First-principles data

crystal; symmetry; case; method; remark; highest optical phonon frequency at Γ [cm-1]; experimental value
LuScGe2O7; #5; -; DFT-r2SCAN; without LO-TO splitting; 949; -
intermetallic CoNi8; #139; -; DFT-PBEsol; without LO-TO splitting; 281; -
CdTe; R3m; -; DFT-r2SCAN; without LO-TO splitting; 160; CdTe (F-43m): highest zone-centre phonon = 141 cm⁻¹ (Raman scattering)
PdAlTe4; C2/m; -1.6% biaxial strain in the (001) plane; DFT-PBEsol; without LO-TO splitting; 289; -
SrSnTeO6; #149; -; PBE0-1/3; without LO-TO splitting; 730; -
RbY2AgS4; P-6m2; -; PET-OMAD-S (machine-learned potential); without LO-TO splitting; 320; -
ordered In0.5Ga0.5S0.75Se0.25; #8; (100) plane strained biaxially by +1%; SevenNet-0+D3(BJ) (machine-learned potential); without LO-TO splitting; 307; -
Ag2HgGeS2Te2; Fmm2; on the lattice of Ag2HgSnS2Te2; DFT-PBEsol; without LO-TO splitting; 303; -
intermetallic MoRu2Ag; #123; -; MACE-MPA-0 (machine-learned potential); without LO-TO splitting; 161; -
ThOHI; R-3m; -; MACE-MPA-0+D3(BJ) (machine-learned potential); without LO-TO splitting; 1113; -
auricupride (AuCu3); -; -; DFT (LDA); without LO-TO splitting; 237; -
hcp Ag; P63/mmc; +1.5% shear strain between [11-20] and [0001]; DFT-HSE06; without LO-TO splitting; 162; -